Compound & Space group & Case & Functional & Result & measured \\
\hline
chalcopyrite GaAgTe2 & - & under uniaxial strain of +0.5% in the [110] direction & PBEsol & atomic volume 30 Å^3/atom & unstrained GaAgTe2 (I-42d): volume 29.51 Å³/atom (diffraction) \\
HgPb3Se2Te2 & R3m & - & r²SCAN & electron effective mass m* 0.21 m_0 & - \\